BiCuSeO (#129) by LDA (remark: doubtful: the gap is so narrow that the bands may be inverted) => average electron effective mass 0.13 m_e
MgZnSn2O6 (#6), +1.5% uniaxial strain parallel to [010] by PBEsol => average electron effective mass 0.15 m_e
Mg3Al (P63/mmc) by MS2 (remark: doubtful) => near-Fermi-level density of states (DOS, window half-width ≈ 0.2 eV) 0.461 states/eV per atom
CdMnSe2 (R3m) by PW91 => magnetic moment per atom 1.2 μB/atom
MgSnSiO5 (#38), +2.4% strain along [001], no Poisson relaxation by r2SCAN => ΔE vs. the undeformed cell 6.337 meV atom⁻¹, applied uniaxial stress (σ > 0 for tension) 7.476 GPa
FeIrP (#38) by TPSS => magnetic moment per atom 0.7 μB/atom
Cd3HgS4 (#215), at the lattice parameters of Cd3HgSe4 by PBEsol => isotropic Poisson ratio (VRH) 0.247, polycrystalline longitudinal elastic wave velocity v_l 3.436 km s⁻¹, polycrystalline transverse sound velocity 1.992 km s⁻¹, Debye temperature Θ_D from the average sound velocity 216.1 K
InGaAlP3 (Cc) by PBE => volume per atom 23 Å³ per atom
CaB2SnO6 (#148) by HSE06@PBE => calculated E_g^dir 5.803 eV
GaAlSb2 (#8) by LDA => shortest Sb–neighbor distance in the first coordination shell 2.618 Å, longest center-to-vertex distance in the Sb coordination polyhedron 2.662 Å
Mg2CdZnS4 (I-42m), +1.2% biaxial strain in the (001) plane by PBE => ε_zz (z normal to the (001) plane) -1.676 %
B11 TiCu, +1.5% uniaxial strain parallel to [110] by PET-OMat-S (machine-learned potential) => volume per atom 14 Å³ per atom [experiment: unstrained TiCu (P4/nmm): volume = 14.22 Å³/atom (diffraction)]
TaCrAlC (#164) by PBEsol => volume per atom 13 Å³ per atom
PbSrFeBiO6 (#216) by r2SCAN (remark: not the ground state) => magnetic moment per atom 0.3 μB/atom
Al3NPAs (P3m1), +1% biaxial strain in the (0001) plane by PBEsol0 => calculated E_g^dir 0.731 eV
B2NP (#38) by r2SCAN+D3(BJ) => calculated E_g 1.1 eV
hexagonal perovskite RbNiCl3, -3% (0001) biaxial strain, out-of-plane dimension fixed by HSE06 => magnetic moment per atom 0.4 μB/atom
TaWS3Se (P3m1), +2% biaxial strain in the (0001) plane by PBE+D3(BJ) => near-Fermi-level density of states (DOS, window half-width ≈ 0.2 eV) 0.421 states/eV per atom, ΔE vs. the undeformed cell 11.34 meV atom⁻¹, average in-plane stress (σ_xx + σ_yy)/2 (tensile > 0) 4.873 GPa
PtPdS4, sheet, +1.5% biaxial strain in its plane by rev-vdW-DF2 => ionization potential 6.2 eV
InGa2N3 (#119) by r2SCAN+D3(BJ) => calculated E_g^dir 1.072 eV
rock-salt TiC by PBE => ΔE_f -0.9 eV atom⁻¹ [experiment: formation enthalpy = -184.5 kJ/mol (298 K)]
cubic CaSnO3 by PBEsol => calculated E_g^dir 2.606 eV
WMo3Te8 (#187) by PET-OMat-S (machine-learned potential) (remark: doubtful: it includes the strain energy of another functional's geometry) => ΔE_f -0.2 eV atom⁻¹
WTiO4 (Cmmm) by PET-OMat-S (machine-learned potential) (remark: doubtful: it relaxed to a cell whose proportions differ from the given one's by over 8%; without LO-TO splitting) => highest-frequency Γ mode without LO–TO splitting 738 cm⁻¹
AgCu2AuSn2 (I4mm) by PET-OMat-S (machine-learned potential) => volume per atom 19 Å³ per atom
theta-TaN by MS2 => volume per atom 11 Å³ per atom [experiment: volume = 10.78 Å³/atom (diffraction)]
IrCoNi2Si4 (#6), biaxial ε_∥ = +1.5%, (001) plane by r2SCAN => near-Fermi-level density of states (DOS, window half-width ≈ 0.2 eV) 0.336 states/eV per atom
Ba2PbTiO6 (#99) by PBE => single-crystal elastic constant C33 123.4 GPa, single-crystal elastic constant C44 64.62 GPa
La2TiRuO6 (#123) by r2SCAN => unit cell dimension a 3.977 Å, cell length c 7.783 Å, mass density 7.053 g cm⁻³, average nearest-neighbor distance ⟨d_NN⟩ 2.101 Å, shortest Ti–neighbor distance in the first coordination shell 1.888 Å, longest center-to-vertex distance in the Ti coordination polyhedron 1.988 Å
Al3GaSb2As2 (Pmm2) by SevenNet-l3i5 (machine-learned potential) => Debye temperature Θ_D from the average sound velocity 262.1 K
Pb3Sn2O7 (I4/mmm) by PBEsol => average electron effective mass 0.34 m_e
Sc3Y2AlN6 (#12) by PET-MAD-S 1.6 (machine-learned potential) => volume per atom 12 Å³ per atom